WC run on BaMgPd2Zn2 [P-3m1, No. 164], biaxial ε∥ = -0.5%, (11-20) plane finished: D(E) averaged from about 0.2 eV below to about 0.2 eV above EF = 0.411 states/eV per atom, elastic strain energy = 0.292 meV atom⁻¹, mean in-plane stress (negative in compression) = -0.486 GPa
PBEsol run on GaBP2 [P-4m2, No. 115] finished: lowest optical-branch frequency at the BZ center (negative for an imaginary mode) = 161.9 cm-1, orientation-averaged phonon thermal conductivity at room temperature = 78.33 W/m-K, κ_lat ⊥ c at room temperature = 87.34 W/m-K, κL along the c axis at room temperature = 60.32 W/m-K, isotropic average of the lattice thermal conductivity tensor at room temperature in the absence of isotopic disorder = 85.77 W/m-K
CHGNet 0.3.0 (machine-learned potential) run on yttrium nickel borocarbide [I4/mmm, No. 139] finished: cell volume per atom = 11 A^3/atom
MEAM (force field) run on MnCo5 [P-62m, No. 189] finished: compression modulus = 191 GPa
PBEsol run on LaY2In [P4/mmm, No. 123] finished: elastic modulus C13 = 34.71 GPa, elastic modulus C33 = 51.18 GPa, elastic modulus C44 = 45.67 GPa, intraband plasma frequency ωp (isotropic average) = 3.563 eV, intraband plasma frequency ωp (E ∥ ab) = 3.784 eV, c-axis unscreened plasma energy = 3.074 eV
PBEsol run on YAu3P [P4mm, No. 99] finished: computed E_gap = 0.0 eV
rMS-RPBEl run on NbPt2 [Immm, No. 71], under uniaxial strain of +1% in the [010] direction finished: cell volume per atom = 16 A^3/atom [experimental value: unstrained NbPt2 (Immm): volume = 15.60 Å³/atom (diffraction)]
PBEsol run on MgNi2In [P6_3/mmc, No. 194] finished: GH = 47.69 GPa, VRH Young's modulus = 125.6 GPa, E − E(Fm-3m) = 29.88 meV atom⁻¹, ν (Hill average) = 0.317, longitudinal sound speed in the polycrystalline material = 4.984 km/s, vt (polycrystal) = 2.579 km/s
HSE06 run on RbLiGeF6 [P312, No. 149], +2.4% shear deformation between [0001] and [1-100] finished: computed E_gap = 8.7 eV
PET-OMAD-S (machine-learned potential) run on Zr3B4 [Immm, No. 71] finished: compression modulus = 183 GPa
HSE06 run on BaAl5 [P6/mmm, No. 191] finished: D(E) averaged from about 0.2 eV below to about 0.2 eV above EF = 0.432 states/eV per atom
BLYP run on ZrFeRhGa [F-43m, No. 216], biaxial ε∥ = +0.75%, (001) plane finished: cell volume per atom = 16 A^3/atom
AM05 run on SrLaZnIn [F-43m, No. 216], cell parameters taken from CaLaZnIn finished: D(E) averaged from about 0.2 eV below to about 0.2 eV above EF = 0.795 states/eV per atom, average Fermi velocity = 2.901 10⁵ m/s
r2SCAN run on TaW2CN2 [Amm2, No. 38] finished: electrical resistivity at 300 K = 36 μΩ cm
optB88-vdW run on Rb2LiRhF6 [Fm-3m] finished: cell volume per atom = 14 A^3/atom
WC run on lithium cadmium borate [P-1, No. 2] (remark: doubtful: it includes the strain energy of another functional's geometry) finished: formation energy = -2.0 eV atom⁻¹